Computed values

At the DFT-PBEsol level, Al2NP [R3m] (-1.5% biaxial strain in the (0001) plane) shows a strain energy per atom of 4.843 meV/atom and a ⟨σ_∥⟩ (tension positive) of -3.568 GPa.
According to DFT-HSE06, cubic perovskite PbSnO3 (at 5 GPa) has a theoretical band gap E_g of 3.5 eV. Experiment gives PbSnO3 (Fd-3m) at ambient pressure a band gap of 2.8 eV (powder, UV-vis diffuse reflectance).
At the PBE+D3(BJ) level, the barium gold scandium chloride Ba2AuScCl8 [P4mm] shows a crystallographic density D_x of 4.079 g/cm3, an average nearest-neighbour interatomic distance of 2.695 Å, a unit-cell edge length a of 4.980 Å, a c-axis lattice parameter of 13.14 Å and an average Sc-site bond length (5 nearest neighbors) of 2.470 Å.
According to DFT-r2SCAN, CsCl-type InLa has a density of states N(E) averaged over approximately E_F ± 0.2 eV of 0.468 states/eV per atom, a mean carrier speed at the Fermi energy of 4.165 10⁵ m/s, a G_Hill of 22.13 GPa, a Young's modulus E in the Hill approximation of 58.03 GPa, a c11 of 63.12 GPa and a c12 of 45.25 GPa.
At the DFT (LDA) level, intermetallic RhCu [Cmmm] (at 12 GPa) shows a volume of 12 Å³/atom.
According to DFT-PBE, Si4GeSn3 [Cm] (+2.4% biaxial strain in the (001) plane) has a density of states N(E) averaged over approximately E_F ± 0.2 eV of 0.041 states/eV per atom, a strain energy per atom of 9.103 meV/atom and a ⟨σ_∥⟩ (tension positive) of 2.261 GPa.
According to LAK, cubic HfO2 (at 16 GPa) has a theoretical direct band gap of 4.674 eV. In the lab, HfO2 (phase not stated) at ambient pressure shows a smallest direct gap of 5.9 eV.
According to r²SCAN+SOC, a sheet of W2Se3Te (+1.6% biaxial strain in its plane) (remark: doubtful) has an IP of 4.8 eV.